Computed values

compound	symmetry	case	method	result	measured
orthorhombic LaScO3	Pnma	-	DFT-PBE	volume 13.6 Å³/atom	volume 13.31 Å³/atom (diffraction)
Al3PAs2	P3m1	keeping the Ga3PAs2 lattice	PBE+D3	hole mass (harmonic mean over directions) 0.271 m_e	-
Ti5HfCN5	Cm	+0.5% [100] uniaxial strain	BLYP	density of states within about 0.4 eV of the Fermi level 0.374 states/eV per atom	-
2H delafossite silver aluminium oxide	-	(0001) plane strained biaxially by +1%	HSE06@PBE	calculated smallest direct gap 4.312 eV	-
fluorite titanium(IV) oxide	-	-	DFT (LDA)	shear modulus (Hill average) 92.54 GPa; Young's modulus (Hill average) 250.9 GPa; elastic constant C11 664.7 GPa; elastic constant C12 101.9 GPa; elastic constant C44 33.85 GPa	TiO2 (phase not stated): shear modulus 110 GPa (typical, dense ceramic); TiO2 (rutile, P42/mnm): Young's modulus 293 GPa
ordered Pt2Ge1.5Si1.5	P-6m2	+3% [11-20] uniaxial strain	DFT-PBEsol	density of states within about 0.2 eV of the Fermi level 0.350 states/eV per atom	-
BaSrPt2As2	P-3m1	-3% uniaxial strain along [11-20], other dimensions held	DFT-PBEsol	calculated band gap 0.00 eV	-
KBiGe2O6	I-42m	keeping the KBiHf2O6 lattice	r2SCAN+rVV10	hole mass (harmonic mean over directions) 1.587 m_e	-